With DFT-PBEsol, we obtain for Sn₃S₂Se (Immm) a cell volume per atom of 24.5 Å3/atom. With PET-MAD-S 1.6 (machine-learned potential), we obtain for InGaAsBi (Pmm2) (-1.2% isotropic strain within the (100) plane) a cell volume per atom of 29.7 Å3/atom. With r2SCAN+rVV10, we obtain for GeSi3C4 (Pmm2) (at 1 GPa) a cell volume per atom of 11.2 Å3/atom. With DFT-PBE, we obtain for α-Co (P6₃/mmc) a cell volume per atom of 10.8 Å3/atom. In experiments on Co (P63/mmc), the volume is 11.08 Å³/atom (diffraction). With MACE-MPA-0 (machine-learned potential), we obtain for Pb₂BiNbO₆ (Amm2) (-3% isotropic strain within the (010) plane) a cell volume per atom of 17.1 Å3/atom. Calculations on LiErTa (P6₃/mmc) with DFT-PBE yield a cell volume per atom of 21.0 Å3/atom. With MACE-MPA-0 (machine-learned potential), we obtain for Mg₃Zn₂CdTe₆ (P31m) a cell volume per atom of 33.4 Å3/atom. Calculations on ZnCd₂F₂Br₄ (I4/mmm) with DFT (LDA) yield a cell volume per atom of 28.6 Å3/atom. Calculations on In2PN (P4/mmm) with PET-OMat-S (machine-learned potential) yield a cell volume per atom of 17.3 Å3/atom. With DFT (LDA), we obtain for ordered InSe₀.₅S₀.₅ (P6̄m2) a cell volume per atom of 26.4 Å3/atom. With PET-MAD-S 1.6 (machine-learned potential), we obtain for GaAlNAs (P3m1) (-2.4% isotropic strain within the (0001) plane) a cell volume per atom of 15.9 Å3/atom. With PET-OMAD-S+D3(BJ) (machine-learned potential), we obtain for P₄S₅ (P2₁/m) (uniaxial strain ε = +0.75% along [001]) a cell volume per atom of 19.7 Å3/atom. In experiments on unstrained P4S5 (P21/m), the volume is 23.20 Å³/atom (diffraction). Calculations on TiCrCSi (R3m) (-1.5% uniaxial strain along [0001]) with MACE-MPA-0 (machine-learned potential) yield a cell volume per atom of 11.8 Å3/atom. Calculations on TiTaMo₆ (P4/mmm) (uniaxial strain ε = +1% along [100]) with DFT-PBE yield a cell volume per atom of 16.1 Å3/atom. With PET-OMAD-S+D3(BJ) (machine-learned potential), we obtain for ordered SrBr₁.₅I₀.₅ (P6̄m2) (+2.25% isotropic strain within the (101̄0) plane) a cell volume per atom of 46.7 Å3/atom. With DFT-PBE, we obtain for Y2ScAlO6 (P-6m2) a cell volume per atom of 12.9 Å3/atom. With DFT-PBE, we obtain for CSi₉ (Cm) a cell volume per atom of 18.1 Å3/atom. Calculations on Na2VSi3O9 (R3) with PBE+U yield a cell volume per atom of 13.5 Å3/atom. Calculations on PbMgSeTe (R3m) with DFT-PBE yield a cell volume per atom of 28.2 Å3/atom. With PET-OMAD-S (machine-learned potential), we obtain for Cd₂CuO₃ (Immm) (+1% isotropic strain within the (100) plane) a cell volume per atom of 12.1 Å3/atom. Calculations on ordered PtGe₀.₅Si₀.₅ (P2₁/m) with MACE-MPA-0 (machine-learned potential) yield a cell volume per atom of 15.9 Å3/atom. With PET-OMat-S (machine-learned potential), we obtain for YFeO3 (Pm-3m) a cell volume per atom of 11.6 Å3/atom. When YFeO3 (Pnma) is measured, the volume is 11.19 Å³/atom (diffraction). With DFT-PBEsol, we obtain for SrCaTi₂O₆ (Imm2) a cell volume per atom of 11.5 Å3/atom. Calculations on PrFe₂GaSb (I4mm) with DFT (LDA) (remark: doubtful) yield a cell volume per atom of 17.6 Å3/atom. With PBE+D3(BJ), we obtain for WSTe (R3m) (ordering with R3m symmetry, 55% of pairs unlike) a cell volume per atom of 21.5 Å3/atom. With DFT-PBE, we obtain for hcp Sc (P6₃/mmc) a cell volume per atom of 24.6 Å3/atom. When it is measured, the volume is 25.00 Å³/atom (diffraction). With PBE+D3(BJ), we obtain for Ga2B2N3P (Pmm2) (at 6 GPa) a cell volume per atom of 10.3 Å3/atom. With DFT-PBE, we obtain for HfZrTiN₃ (P3m1) a cell volume per atom of 11.3 Å3/atom. With DFT-r2SCAN, we obtain for ZrHfTi2Si4 (Pmmm) a cell volume per atom of 16.1 Å3/atom. With MACE-MPA-0 (machine-learned potential), we obtain for CoPdNi₂Si₈ (Cm) (+1.6% isotropic strain within the (010) plane) a cell volume per atom of 14.2 Å3/atom. Calculations on ordered Ge₀.₅Sn₀.₅O₂ (P6₃mc) with rigid-ion Morse (force field) yield a cell volume per atom of 24.7 Å3/atom. With PET-MAD-S 1.6+D3(BJ) (machine-learned potential), we obtain for Ga3SeS2 (C2/m) (+0.8% biaxial strain in the (010) plane) a cell volume per atom of 22.7 Å3/atom.